Calculated properties

1. CdI2-type hafnium diselenide, -1.5% [11-20] uniaxial strain: CAM-B3LYP calculated smallest direct gap 4.648 eV [measured: unstrained HfSe2 (1T, P-3m1): smallest direct gap = 2.02 eV (reflectivity)]
2. HfNbCN (I41md): optB88-vdW electronic DOS in a window of about ±0.2 eV centered on the Fermi energy 0.308 states/eV per atom
3. FePt3 (I4/mmm, #139): r2SCAN electronic DOS in a window of about ±0.2 eV centered on the Fermi energy 0.815 states/eV per atom, average Fermi velocity 3.293 10⁵ m/s, spin polarization near the Fermi level -20.38 %, largest on-site spin moment 3.487 Bohr magnetons [measured: FePt3 (phase not stated): ordered moment = 3.3 μB (for Fe)]
4. AlN (aluminum nitride) (P42/mnm, #136): DD-r²SCANH calculated band gap 6.15 eV [measured: AlN (phase not stated): band gap = 6.28 eV (5 K, direct, optical absorption)]